According to DFT-PBEsol, Zn4O3S (I-42m) (at 8 GPa) has a softest optical mode frequency at q = 0 (negative if unstable) of 101.1 cm^-1.
At the DFT-PBEsol level, ordered Cs0.5Rb0.5MgAs (P4mm) shows a Debye characteristic temperature from elastic data of 215.4 K.
According to PET-OMat-S (machine-learned potential), ordered Mg0.5Zn0.5SiAs2 (I-4) has a compression modulus of 62 GPa.
At the PET-OMat-S (machine-learned potential) level, HfTiSi (hafnium titanium silicide) (P-62m) shows a softest optical mode frequency at q = 0 (negative if unstable) of 107.2 cm^-1.
At the HSE06+D3(BJ) level, ordered Hf0.5Ti0.5SeTe (P-3m1) (uniaxial strain ∥ [11-20]: +1%) shows a calculated band gap Eg of 0.00 eV.
At the optB86b-vdW+SOC level, MoCd4 intermetallic (Im-3m) (at the lattice parameters of MoIn4) shows a magnetic moment per atom of 0.43 μB/atom.
According to rev-vdW-DF2, germanium telluride (GeTe) (Cmc2_1) (at the lattice parameters of SiTe) has a D(E) averaged from about 0.2 eV below to about 0.2 eV above EF of 0.192 states/eV per atom and a ⟨vF⟩ of 3.232 10⁵ m/s.
According to N12, AuPd2Sn intermetallic (P4/mmm) (remark: doubtful: it relaxed to a cell whose proportions differ from the given one's by over 8%) has a heat of formation of -0.45 eV atom⁻¹.
At the DFT-r2SCAN level, TlBiS2 (R-3m) shows a calculated band gap Eg of 0.72 eV. When it is measured, the band gap is 0.4 eV.
According to TPSS, HfO2 (P42/nmc) has a volume per atom of 11.0 A^3/atom. Measurements on HfO2 (P21/c) find a volume of 11.53 Å³/atom (diffraction).
At the vdW-DF-C09 level, VPd2Zn intermetallic (P4/mmm) (at the lattice parameters of VPd2Au) shows a D(E) averaged from about 0.2 eV below to about 0.2 eV above EF of 0.638 states/eV per atom and a ⟨vF⟩ of 4.110 10⁵ m/s.
According to DFT-PBEsol, Au2MgSiTe4 (I-4) has a softest optical mode frequency at q = 0 (negative if unstable) of 16.77 cm^-1.
At the DFT-PBEsol level, Ga7P2As3Sb2 (R3m) (on the lattice of In7P2As3Sb2) shows a softest optical mode frequency at q = 0 (negative if unstable) of 29.98 cm^-1.
According to DFT-HSE06, Ti4PtS5Se5 (P3m1) has a D(E) averaged from about 0.4 eV below to about 0.4 eV above EF of 0.154 states/eV per atom.
At the DFT-PBEsol level, YScN2 (Cmmm) (remark: without LO-TO splitting) shows a maximum zone-center phonon frequency (no LO-TO splitting) of 546 cm^-1.
According to DFT-HSE06, zinc-blende aluminum arsenide (F-43m) has a calculated direct band gap of 2.874 eV. When it is measured, the smallest direct gap is 3.02 eV (300 K).
According to N12-SX, TaRhPt2 intermetallic (P4/mmm) has a D(E) averaged from about 0.2 eV below to about 0.2 eV above EF of 0.171 states/eV per atom and a ⟨vF⟩ of 4.975 10⁵ m/s.
At the PET-MAD-S 1.6 (machine-learned potential) level, KLiBe2Bi2 (P-3m1) shows a softest optical mode frequency at q = 0 (negative if unstable) of 38.95 cm^-1.
At the vdW-DF level, Na3H2F (I4/mmm) shows a heat of formation of -1.27 eV atom⁻¹.
At the rev-vdW-DF2 level, LiSeO3F (C2/m) (remark: doubtful: it includes the strain energy of another functional's geometry) shows a heat of formation of -1.33 eV atom⁻¹.
According to DFT-HSE06, BaTa2Se6 (P-31m) has a calculated direct band gap of 1.781 eV.
At the DFT-r2SCAN level, Mg2Cd5STe6 (R3m) shows a volume per atom of 33.2 A^3/atom.
According to DFT-PBEsol, Nb2Ti2CN2 (Imm2) (at the lattice parameters of Nb2Mo2CN2) has an electron-phonon resistivity at 300 K of 38.8 uOhm cm.
According to DFT-PBEsol, ZnCd2C3N6 (C2/m) has a softest optical mode frequency at q = 0 (negative if unstable) of 85.52 cm^-1, a direction-averaged optical dielectric constant of 4.764 and a static refractive index n(0) averaged over directions of 2.183.
At the WC level, Ag2CuSbTe4 (I-42m) (remark: doubtful: it includes the strain energy of another functional's geometry) shows a heat of formation of 0.03 eV atom⁻¹.
According to PET-OMat-S (machine-learned potential), Ti5Pt3 intermetallic (P-4m2) has a heat of formation of -0.80 eV atom⁻¹.
According to DFT-r2SCAN, AgCNS (Pnnm) (+0.75% biaxial strain in the (001) plane) (remark: without LO-TO splitting) has a maximum zone-center phonon frequency (no LO-TO splitting) of 2178 cm^-1. Measurements on unstrained AgCNS (C2/c) find a highest zone-centre phonon of 2150 cm⁻¹ (powder, Raman).
According to DFT-PBEsol, NbAl intermetallic (P4/nmm) has an electron-phonon resistivity at 300 K of 31.8 uOhm cm.
At the DFT-HSE06 level, ordered Ba0.5Sr0.5AgZn (P-3m1) (remark: doubtful) shows a D(E) averaged from about 0.2 eV below to about 0.2 eV above EF of 0.559 states/eV per atom.
At the DFT-PBEsol level, LiZrRhGe (F-43m) shows a softest optical mode frequency at q = 0 (negative if unstable) of 178.7 cm^-1, a direction-averaged optical dielectric constant of 17.80, a κl,avg (300 K) of 16.49 W/(m K), a κl,avg (300 K, no isotope scattering) of 17.98 W/(m K), a static refractive index n(0) averaged over directions of 4.218 and an optical birefringence (extraordinary minus ordinary) of 0.000.
According to DFT-r2SCAN, Ti3Mo3C4N2 (P4mm) (at the lattice parameters of Ti3Ta3C4N2) has a mean nearest-neighbor separation of 2.143 Å and an avg. NN distance at the Mo site (6 neighbors) of 2.190 Å.
According to DFT-r2SCAN, ordered WSi0.75Ge1.25 (Imm2) has a ρ_calc of 11.34 g/cm³, a mean nearest-neighbor separation of 2.624 Å, a lattice parameter along the a axis of 4.643 Å, a unit-cell edge length b of 9.287 Å, a c of 8.036 Å and a mean separation ⟨d⟩ between silicon and its 10 closest neighbors of 2.675 Å.